Computed values

Al2O3 (P21/c) / MACE-MPA-0 (machine-learned potential) / atomic volume 9.8 Å³/atom; vs experiment: Al2O3 (R-3c): volume = 8.49 Å³/atom (298 K, diffraction)
Ba2SrInGaSn2 (P1) / r²SCAN / atomic volume 35.4 Å³/atom
Cs2PbZn2S4 (C2/m) / GGA-PBEsol / atomic volume 26.7 Å³/atom
CoNi2 (P-3m1) / PET-OMat-S (machine-learned potential) / atomic volume 10.8 Å³/atom
Ba3Mg2 (P4/mmm) / PET-OMAD-S (machine-learned potential) / atomic volume 43.1 Å³/atom
Zr4Mo3WSi4 (C2/m) / GGA-PBEsol / atomic volume 16.8 Å³/atom
Co2NiAg (P4mm) / EAM (force field) / atomic volume 12.8 Å³/atom
ScBiS3 (P21/m) / GGA-PBEsol / atomic volume 24.9 Å³/atom